post-perovskite magnesium metasilicate by HSE06 → lattice parameter a 2.679 Å, lattice parameter b 9.081 Å, c-axis length 6.642 Å, mass density 4.126 g cm⁻³, mean nearest-neighbour distance 1.840 Å, minimum distance from Si to its nearest neighbors 1.787 Å [experimental value: MgSiO3 (orthopyroxene, Pbca): density 3.198 g/cm³]
YSc5AlN7 [R3m] by r2SCAN → lattice parameter a 3.190 Å, c-axis length 54.57 Å, mass density 4.545 g cm⁻³, mean nearest-neighbour distance 2.240 Å
C26H26S2 [P-1] by r2SCAN+D3(BJ) → lattice parameter a 4.499 Å, lattice parameter b 9.215 Å, c-axis length 12.27 Å, mass density 1.362 g cm⁻³, mean nearest-neighbour distance 1.170 Å, minimum distance from C to its nearest neighbors 1.082 Å [experimental value: a = 4.584, b = 9.223, c = 12.488 Å (single crystal, 120 K, single-crystal X-ray diffraction, on the paper's own axes)]
ordered Mg0.5Cd0.5Te0.25Se0.75 [P1] by HSE06 → lattice parameter a 6.161 Å, lattice parameter b 6.162 Å, c-axis length 7.536 Å, mass density 4.531 g cm⁻³, mean nearest-neighbour distance 2.626 Å
AgCu [R-3m] by r2SCAN → lattice parameter a 2.777 Å, c-axis length 13.10 Å, mass density 9.761 g cm⁻³, mean nearest-neighbour distance 2.708 Å, minimum distance from Ag to its nearest neighbors 2.708 Å, distance from Ag to its farthest first-shell neighbor 2.777 Å [experimental value: AgCu (amorphous): density 9.75 g/cm³ (metallic glass)]
ZrNi2Si2 [I4/mmm] by PBEsol → lattice parameter a 3.733 Å, c-axis length 9.631 Å, mass density 6.552 g cm⁻³, mean nearest-neighbour distance 2.374 Å [experimental value: a = 3.75, c = 9.68 Å (diffraction)]
MnRuZn4 [Immm] by r2SCAN (remark: not the ground state) → lattice parameter a 4.193 Å, lattice parameter b 5.381 Å, c-axis length 7.296 Å, mass density 8.422 g cm⁻³, mean nearest-neighbour distance 2.513 Å
SrMgAl3 [I-4m2] by PBEsol → lattice parameter a 4.436 Å, c-axis length 11.72 Å, mass density 2.778 g cm⁻³, mean nearest-neighbour distance 2.817 Å
Pd4NiCuSn2 [Pmmm] by r2SCAN → lattice parameter a 3.894 Å, lattice parameter b 4.029 Å, c-axis length 7.704 Å, mass density 10.79 g cm⁻³, mean nearest-neighbour distance 2.695 Å, minimum distance from Ni to its nearest neighbors 2.683 Å
Fe6Co [R-3m], at 3 GPa by PBEsol → lattice parameter a 3.937 Å, c-axis length 16.89 Å, mass density 8.656 g cm⁻³, mean nearest-neighbour distance 2.407 Å, minimum distance from Co to its nearest neighbors 2.408 Å, distance from Co to its farthest first-shell neighbor 2.410 Å
AgCu3Zn4 [P4/mmm], +0.75% uniaxial strain along [001] by r2SCAN → lattice parameter a 3.960 Å, c-axis length 6.764 Å, mass density 8.765 g cm⁻³, mean nearest-neighbour distance 2.572 Å, distance from Ag to its farthest first-shell neighbor 2.800 Å
C8H6N2O2Se4 [P-1], +1.6% biaxial strain in the (100) plane by r2SCAN+D3(BJ) (remark: doubtful) → lattice parameter a 4.596 Å
CeLaCd3Pb3 [P-4m2] by r2SCAN → lattice parameter a 4.765 Å, c-axis length 9.569 Å, mass density 9.461 g cm⁻³, mean nearest-neighbour distance 3.347 Å, minimum distance from Pb to its nearest neighbors 3.329 Å, distance from Pb to its farthest first-shell neighbor 3.424 Å
orthorhombic CaVO3, at 8 GPa by r2SCAN → lattice parameter a 5.290 Å, lattice parameter b 7.435 Å, c-axis length 5.251 Å, mass density 4.470 g cm⁻³, mean nearest-neighbour distance 1.982 Å, minimum distance from Ca to its nearest neighbors 2.330 Å [experimental value: CaVO3 (Pnma): b = 7.521 Å (on the paper's own axes); CaVO3 (perovskite type, Pnma) at ambient pressure: density 4.291 g/cm³ (X-ray cell volume)]
C2H8IN [C2/m] by HSE06+D3 → lattice parameter a 10.79 Å, lattice parameter b 9.825 Å, c-axis length 5.458 Å, mass density 2.108 g cm⁻³, mean nearest-neighbour distance 1.192 Å, lattice angle β of the conventional cell 109.6 degrees
AgBi2F8 [C2/m], at 10 GPa by r2SCAN → lattice parameter a 13.63 Å, lattice parameter b 3.673 Å, c-axis length 5.602 Å, mass density 8.575 g cm⁻³, mean nearest-neighbour distance 2.270 Å, minimum distance from F to its nearest neighbors 2.208 Å
Cu2B2SSe3 [P1] by r2SCAN → lattice parameter a 6.012 Å, lattice parameter b 6.012 Å, c-axis length 7.380 Å, mass density 5.366 g cm⁻³, mean nearest-neighbour distance 2.091 Å
LaZn3Al [I4mm], +0.8% uniaxial strain along [110] by r2SCAN → lattice parameter a 4.356 Å, c-axis length 10.43 Å, mass density 6.078 g cm⁻³, mean nearest-neighbour distance 2.688 Å, minimum distance from Al to its nearest neighbors 2.513 Å, distance from Al to its farthest first-shell neighbor 2.573 Å
PtPd7 [Cmmm], -1.5% uniaxial strain along [001] by r2SCAN → lattice parameter a 5.558 Å, lattice parameter b 11.14 Å, c-axis length 3.871 Å, mass density 13.02 g cm⁻³, mean nearest-neighbour distance 2.757 Å, minimum distance from Pd to its nearest neighbors 2.755 Å
C10H12Cl2CuN4O2 [P-1] by r2SCAN+D3(BJ) → lattice parameter a 3.752 Å, lattice parameter b 7.320 Å, c-axis length 11.38 Å, mass density 1.903 g cm⁻³, mean nearest-neighbour distance 1.253 Å [experimental value: a = 3.784, b = 7.42, c = 11.566 Å (single crystal, 123 K, single-crystal X-ray diffraction, on the paper's own axes)]
KNp2Te6 [Immm], +1% biaxial strain in the (001) plane by PBEsol → lattice parameter a 4.246 Å, lattice parameter b 6.064 Å, c-axis length 22.80 Å, mass density 7.236 g cm⁻³, mean nearest-neighbour distance 3.077 Å, minimum distance from Np to its nearest neighbors 3.058 Å
Mg4Hg2STe5 [P3m1], at 1 GPa by r2SCAN → lattice parameter a 4.147 Å, c-axis length 20.46 Å, mass density 6.367 g cm⁻³, mean nearest-neighbour distance 2.894 Å, minimum distance from Te to its nearest neighbors 2.926 Å, distance from Te to its farthest first-shell neighbor 3.060 Å
spinel ZnTi2O4 by r2SCAN → lattice parameter a 8.460 Å, mass density 4.940 g cm⁻³, mean nearest-neighbour distance 1.981 Å, minimum distance from O to its nearest neighbors 1.956 Å, distance from O to its farthest first-shell neighbor 2.046 Å
chalcopyrite zinc silicon arsenide [I-42d], +1.2% uniaxial strain along [001] by HSE06 → lattice parameter a 5.602 Å, c-axis length 11.05 Å, mass density 4.658 g cm⁻³, mean nearest-neighbour distance 2.391 Å, minimum distance from Zn to its nearest neighbors 2.466 Å, distance from Zn to its farthest first-shell neighbor 2.466 Å [experimental value: unstrained ZnSiAs2 (chalcopyrite, I-42d): a = 5.61, c = 10.88 Å (298 K), density 4.7 g/cm³]
UV2 [P6/mmm] by PBEsol → lattice parameter a 4.681 Å, c-axis length 2.489 Å, mass density 11.95 g cm⁻³, mean nearest-neighbour distance 2.489 Å
La4OsRhFe2Si8 [Cm], +0.5% biaxial strain in the (001) plane by r2SCAN → lattice parameter a 8.507 Å, lattice parameter b 8.227 Å, c-axis length 8.816 Å, mass density 6.573 g cm⁻³, mean nearest-neighbour distance 2.560 Å, minimum distance from Rh to its nearest neighbors 2.332 Å
HfSn2Se6 [C2/m] by r2SCAN+D3(BJ) → lattice parameter a 14.05 Å, lattice parameter b 3.792 Å, c-axis length 9.184 Å, mass density 6.276 g cm⁻³, mean nearest-neighbour distance 2.688 Å, lattice angle β of the conventional cell 105.8 degrees
HfZr2Ru4Ge2Si2 [Immm] by r2SCAN → lattice parameter a 3.850 Å, lattice parameter b 6.871 Å, c-axis length 13.25 Å, mass density 9.158 g cm⁻³, mean nearest-neighbour distance 2.535 Å
ordered Al0.5Ga0.5P0.75As0.25 [P3m1] by r2SCAN → lattice parameter a 3.888 Å, c-axis length 12.81 Å, mass density 3.578 g cm⁻³, mean nearest-neighbour distance 2.380 Å
Y2ScZn6Al6 [Fmmm], -2.4% uniaxial strain along [001] by r2SCAN → lattice parameter a 5.699 Å, lattice parameter b 11.08 Å, c-axis length 16.66 Å, mass density 4.907 g cm⁻³, mean nearest-neighbour distance 2.563 Å, minimum distance from Y to its nearest neighbors 3.018 Å
Nb2SbO7F [Cmmm], -3% biaxial strain in the (001) plane by HSE06 → lattice parameter a 6.230 Å, lattice parameter b 10.38 Å, c-axis length 3.819 Å, mass density 5.900 g cm⁻³, mean nearest-neighbour distance 1.930 Å, minimum distance from F to its nearest neighbors 2.027 Å
Ag3Cl5 [C2/m] by r2SCAN → lattice parameter a 11.22 Å, lattice parameter b 6.101 Å, c-axis length 7.931 Å, mass density 4.289 g cm⁻³, mean nearest-neighbour distance 2.465 Å, lattice angle β of the conventional cell 134.4 degrees